First-principles data

Calculations on Cd3ZnSSe2Te (P1) with GGA-PBEsol yield a bulk modulus B_0 of 54 GPa. Calculations on AuPO4 (I-4) with GGA-PBEsol (remark: doubtful: two programs disagree under PBEsol) yield a hole eff. mass (directional harmonic avg.) of 3.163 m₀. With HISS+SOC, we obtain for Al2RbKS4 (Pm) a calculated E_g of 4.73 eV. Calculations on Al4AsP3 (Amm2) with GGA-PBEsol yield an effective mass of electrons of 0.30 m₀. With r²SCAN, we obtain for NbSb4 (C2/c) a bulk modulus B_0 of 67 GPa. Calculations on SrRbSbCl6 (P312) with AM05 yield a calculated direct gap E_g,dir of 3.632 eV. With optB88-vdW, we obtain for NbS (P-6m2) a volume per atom of 15.9 Å³/atom. Experimentally, it has a volume of 15.55 Å³/atom (diffraction). With PET-MAD-S 1.6 (machine-learned potential), we obtain for Ga3Ti2N5 (Imm2) (on the lattice of Sc2Ga3N5) (remark: without LO-TO splitting) a highest-frequency Γ mode without LO–TO splitting of 649 1/cm. Calculations on Al5C3N (P63mc) (+1.5% biaxial strain in the (10-10) plane) with GGA-PBEsol (remark: without LO-TO splitting) yield a highest-frequency Γ mode without LO–TO splitting of 831 1/cm. When unstrained Al5C3N (P63mc) is measured, the highest zone-centre phonon is 855 cm⁻¹ (powder, Raman backscattering). Calculations on AlB2P2Sb (P3m1) with vdW-DF3-opt2 yield an E_f of -0.01 eV per atom. With r²SCAN, we obtain for MoLuO4Cl (P-1) (-1% biaxial strain in the (001) plane) (remark: without LO-TO splitting) a highest-frequency Γ mode without LO–TO splitting of 977 1/cm. Calculations on Ga2ZnIr3 (P4/mmm) with HSE yield a volume per atom of 13.7 Å³/atom. Calculations on Ni2Nb2SiGe (Imma) with MACE-MPA-0 (machine-learned potential) yield an E_f of -0.61 eV per atom. With GGA-PBEsol, we obtain for SrVO2 (R-3m) (remark: not the ground state) an E_f of -2.13 eV per atom. With HSE, we obtain for Al4In2N3P3 (Cm) a calculated E_g of 0.99 eV. Calculations on BiCaBaAsO6 (R3) with HSE yield a calculated E_g of 3.03 eV. Calculations on Bi2CdMgLi2 (P-4m2) with r2SCAN+D3(BJ) yield a volume per atom of 25.9 Å³/atom. Calculations on SnCuSc (P63mc) with PET-OMAD-S (machine-learned potential) yield a frequency of the lowest Γ-point optical mode (negative values denote imaginary frequencies) of 99.26 1/cm. Calculations on rutile germanium oxide (+2.4% uniaxial strain along [110], other dimensions held) with HSE yield a calculated direct gap E_g,dir of 3.423 eV. Experiment gives unstrained GeO2 (rutile, P42/mnm) a band gap of 4.68 eV (10 K, optical absorption). With DFT-LDA, we obtain for W2PtIr (Amm2) (remark: doubtful: it includes the strain energy of another functional's geometry) an E_f of -0.17 eV per atom. With GGA-PBEsol, we obtain for Mg2Ge (P-62m) a bulk modulus B_0 of 56 GPa. Experimentally, Mg2Ge (Fm-3m) has a bulk modulus of 54.6 GPa (single crystal, from measured single-crystal elastic constants). With HSE, we obtain for SrMg2P2 (I4/mmm) a calculated E_g of 1.24 eV. With PET-OMat-S (machine-learned potential), we obtain for CrIr3 (Pm-3m) (+0.75% biaxial strain in the (110) plane) an E_strained − E_unstrained of 3.318 meV atom⁻¹ and an average in-plane normal stress (+ tensile, − compressive) of 5.021 GPa. Calculations on CaAl2Si2O8 (P-3) with HSE yield a volume per atom of 12.9 Å³/atom. Experiment gives CaAl2Si2O8 (P-1) a volume of 12.86 Å³/atom (diffraction).